{"formula": "tetragonal PdPtCo2", "sg": "P4/mmm", "case": "ISPIN = 1", "xc": "DFT-PBEsol", "lattice parameter a [angstrom]": 2.639, "lattice parameter c [angstrom]": 14.27, "ρ [g/cm^3]": 14.01, "nearest-neighbor distance averaged over all atoms [angstrom]": 2.577}
{"formula": "Cr2Co3Sn2", "sg": "R3m", "case": "+2% biaxial strain in the (0001) plane", "xc": "DFT-PBEsol", "lattice parameter a [angstrom]": 4.209, "lattice parameter c [angstrom]": 19.58, "ρ [g/cm^3]": 8.593, "nearest-neighbor distance averaged over all atoms [angstrom]": 2.457, "minimum first-shell distance around Cr [angstrom]": 2.382, "longest center-to-vertex distance in the Cr coordination polyhedron [angstrom]": 2.861}
{"formula": "monoclinic Ni2FeCa4C5", "sg": "C2/m", "case": "-1.5% biaxial strain parallel to (001)", "xc": "DFT-PBEsol", "remark": "not the ground state", "lattice parameter a [angstrom]": 10.82, "lattice parameter b [angstrom]": 3.678, "lattice parameter c [angstrom]": 9.832, "ρ [g/cm^3]": 3.606, "nearest-neighbor distance averaged over all atoms [angstrom]": 1.875, "minimum first-shell distance around Ca [angstrom]": 2.507}
{"formula": "tetragonal Co4TaSc3", "sg": "P4/mmm", "xc": "DFT-r2SCAN", "lattice parameter a [angstrom]": 3.073, "lattice parameter c [angstrom]": 12.58, "ρ [g/cm^3]": 7.708, "nearest-neighbor distance averaged over all atoms [angstrom]": 2.633, "minimum first-shell distance around Ta [angstrom]": 2.570, "longest center-to-vertex distance in the Ta coordination polyhedron [angstrom]": 2.570}
{"formula": "trigonal Sn5Ge10Pb", "sg": "P3m1", "case": "-1% biaxial strain parallel to (0001)", "xc": "DFT-r2SCAN", "lattice parameter a [angstrom]": 4.216, "lattice parameter c [angstrom]": 28.32, "ρ [g/cm^3]": 5.817, "nearest-neighbor distance averaged over all atoms [angstrom]": 2.554, "minimum first-shell distance around Ge [angstrom]": 2.439, "longest center-to-vertex distance in the Ge coordination polyhedron [angstrom]": 2.751}
{"formula": "PtAg3Cu4", "sg": "Pmm2", "case": "-0.75% biaxial strain in the (010) plane", "xc": "DFT-r2SCAN", "lattice parameter a [angstrom]": 3.820, "lattice parameter b [angstrom]": 4.010, "lattice parameter c [angstrom]": 7.368, "ρ [g/cm^3]": 11.37, "nearest-neighbor distance averaged over all atoms [angstrom]": 2.609, "minimum first-shell distance around Pt [angstrom]": 2.595}
{"formula": "monoclinic SnTa2O6", "sg": "C2/m", "case": "-1.6% biaxial strain parallel to (001)", "xc": "DFT-r2SCAN", "lattice parameter a [angstrom]": 9.856, "lattice parameter b [angstrom]": 3.791, "lattice parameter c [angstrom]": 7.528, "ρ [g/cm^3]": 7.442, "nearest-neighbor distance averaged over all atoms [angstrom]": 1.943, "minimum first-shell distance around Sn [angstrom]": 2.477}
{"formula": "Cr5Ge3C", "sg": "P63/mcm", "case": "-1.2% uniaxial strain along [0001]", "xc": "DFT-PBEsol", "lattice parameter a [angstrom]": 7.026, "lattice parameter c [angstrom]": 4.848, "ρ [g/cm^3]": 7.849, "nearest-neighbor distance averaged over all atoms [angstrom]": 2.239, "minimum first-shell distance around C [angstrom]": 1.982, "longest center-to-vertex distance in the C coordination polyhedron [angstrom]": 1.982}
{"formula": "tetragonal Al5Ti4Pt", "sg": "P4/m", "case": "-1.2% [001] uniaxial strain", "xc": "DFT-r2SCAN", "lattice parameter a [angstrom]": 7.243, "lattice parameter c [angstrom]": 2.996, "ρ [g/cm^3]": 5.509, "nearest-neighbor distance averaged over all atoms [angstrom]": 2.679, "minimum first-shell distance around Pt [angstrom]": 2.582, "longest center-to-vertex distance in the Pt coordination polyhedron [angstrom]": 2.582}
{"formula": "Ba2In2O5", "sg": "Ima2", "xc": "DFT-r2SCAN", "lattice parameter a [angstrom]": 16.71, "lattice parameter b [angstrom]": 6.145, "lattice parameter c [angstrom]": 5.989, "ρ [g/cm^3]": 6.312, "nearest-neighbor distance averaged over all atoms [angstrom]": 2.218, "observed": "a = 16.754, b = 6.105, c = 5.973 Å (diffraction, on the paper's own axes)"}
{"formula": "TiNiAl2", "sg": "P4/mmm", "xc": "DFT-r2SCAN", "lattice parameter a [angstrom]": 2.846, "lattice parameter c [angstrom]": 6.825, "ρ [g/cm^3]": 4.822, "nearest-neighbor distance averaged over all atoms [angstrom]": 2.560}
{"formula": "monoclinic Fe7Hf2", "sg": "C2/m", "xc": "DFT-r2SCAN", "lattice parameter a [angstrom]": 4.803, "lattice parameter b [angstrom]": 8.389, "lattice parameter c [angstrom]": 6.314, "ρ [g/cm^3]": 10.12, "nearest-neighbor distance averaged over all atoms [angstrom]": 2.522, "conventional unit cell angle β [deg]": 105.3}